DFT results

Compound; Symmetry; Case; Theory; Remark; Result; experiment
Ruddlesden–Popper bilayer strontium ruthenate; #139; -1.2% uniaxial deformation along [001]; PBEsol; -; "unit-cell edge length a 3.919 angstrom; unit cell dimension c 20.06 angstrom; density 6.218 g/cm3; mean nearest-neighbour distance 2.102 angstrom; shortest center-to-vertex distance in the Ru coordination polyhedron 1.960 angstrom; longest Ru–X distance (X = first-shell neighbor) 1.978 angstrom"; unstrained Sr3Ru2O7 (Sr3Ti2O7 type, I4/mmm): a = 3.89, c = 20.552 Å
orthorhombic ordered CuGa0.5Al0.5O2; #58; -1.5% biaxial strain parallel to (001); PBEsol; -; "unit-cell edge length a 4.979 angstrom; lattice parameter b 11.18 angstrom; unit cell dimension c 2.942 angstrom; density 5.834 g/cm3; mean nearest-neighbour distance 1.850 angstrom; shortest center-to-vertex distance in the Ga coordination polyhedron 1.966 angstrom"; -
monoclinic ordered Sn0.625Ge0.375O; #8; -; rVV10; -; "unit-cell edge length a 5.382 angstrom; lattice parameter b 5.381 angstrom; unit cell dimension c 19.13 angstrom; density 5.632 g/cm3; mean nearest-neighbour distance 2.177 angstrom; conventional unit-cell parameter β 90.01 degrees"; -
monoclinic Mg-Cd compound MgCd2; #12; +1% biaxial strain parallel to (001); PBEsol; -; "unit-cell edge length a 11.49 angstrom; lattice parameter b 3.149 angstrom; unit cell dimension c 7.209 angstrom; density 6.633 g/cm3; mean nearest-neighbour distance 3.028 angstrom; shortest center-to-vertex distance in the Cd coordination polyhedron 3.017 angstrom"; -
rhombohedral ordered CdS0.5Se0.5; #160; +1% biaxial strain parallel to (0001); PBEsol; -; "unit-cell edge length a 4.254 angstrom; unit cell dimension c 20.49 angstrom; density 5.209 g/cm3; mean nearest-neighbour distance 2.561 angstrom; shortest center-to-vertex distance in the S coordination polyhedron 2.529 angstrom; longest S–X distance (X = first-shell neighbor) 2.565 angstrom"; -
LaLuY2O6; Pm; -; r2SCAN; -; "unit-cell edge length a 5.870 angstrom; lattice parameter b 3.672 angstrom; unit cell dimension c 6.528 angstrom; density 6.936 g/cm3; mean nearest-neighbour distance 2.262 angstrom; conventional unit-cell parameter β 90.97 degrees"; -
wurtzite CdS; P63mc; +2% biaxial strain in the (0001) plane; PBEsol; -; "unit-cell edge length a 4.212 angstrom; unit cell dimension c 6.591 angstrom; density 4.737 g/cm3; mean nearest-neighbour distance 2.542 angstrom; shortest center-to-vertex distance in the Cd coordination polyhedron 2.542 angstrom; longest Cd–X distance (X = first-shell neighbor) 2.546 angstrom"; unstrained CdS (P63mc): a = 5.83 Å, density = 4.82 g/cm³ (300 K)
rhombohedral perovskite BiAlO3; -; -; PBEsol; -; "unit-cell edge length a 5.358 angstrom; unit cell dimension c 13.22 angstrom; density 8.606 g/cm3; mean nearest-neighbour distance 1.977 angstrom"; a = 5.375, c = 13.391 Å (powder), density = 8.201 g/cm³ (perovskite, from unit-cell volume)
K2AuAs; Cmcm; +2% biaxial strain in the (001) plane; PBEsol; -; "unit-cell edge length a 10.11 angstrom; lattice parameter b 7.697 angstrom; unit cell dimension c 6.062 angstrom; density 4.929 g/cm3; mean nearest-neighbour distance 2.957 angstrom; shortest center-to-vertex distance in the Au coordination polyhedron 2.500 angstrom"; -
alpha-quartz silicon dioxide; -; P = 3 GPa; PBEsol; -; "unit-cell edge length a 4.816 angstrom; unit cell dimension c 5.344 angstrom; density 2.788 g/cm3; mean nearest-neighbour distance 1.618 angstrom; shortest center-to-vertex distance in the O coordination polyhedron 1.618 angstrom; longest O–X distance (X = first-shell neighbor) 1.624 angstrom"; "SiO2 (α-quartz, P3121) at ambient pressure: a = 4.91, c = 5.371 Å (natural mineral, XRD Rietveld); SiO2 (β-quartz (low-temperature, trigonal), P3121) at ambient pressure: density = 2.65 g/cm³ (298 K)"
orthorhombic cesium cobalt selenide Cs2CoSe2; #72; -; PBEsol; not the ground state; "unit-cell edge length a 7.343 angstrom; lattice parameter b 14.13 angstrom; unit cell dimension c 6.422 angstrom; density 4.811 g/cm3; mean nearest-neighbour distance 2.845 angstrom"; -
HfZr3Au6In6; I-42m; -0.8% biaxial strain in the (001) plane; PBE; -; "unit-cell edge length a 6.044 angstrom; unit cell dimension c 17.81 angstrom; density 11.86 g/cm3; mean nearest-neighbour distance 3.015 angstrom; shortest center-to-vertex distance in the In coordination polyhedron 3.007 angstrom; longest In–X distance (X = first-shell neighbor) 3.127 angstrom"; -